Compound & Symmetry & Case & Theory & Calculated maximum gap around the Fermi energy [eV] & Calculated HOMO-LUMO gap [eV] & measured \\
\hline
SrSe2 & I4/mcm, No. 140 & V_Se^{×} defect, 24-atom cell & DFT-PBEsol & 0.451 & 0.451 & - \\
Sc4GeTe7 & P-3m1, No. 164 & Sb_Te defect (site 4 of 4), 1 in 21 & r2SCAN+rVV10 & 0.588 & 0.000 & - \\
galena (PbS) & Fm-3m & - & HSEsol & 0.846 & 0.846 & band gap = 0.4 eV (galena) \\
NbPb2ScO6 & Amm2, No. 38 & - & DFT-PBEsol & 2.660 & 2.660 & NbPb2ScO6 (alloy, Pm-3m): band gap = 3.2 eV (optical absorption edge) \\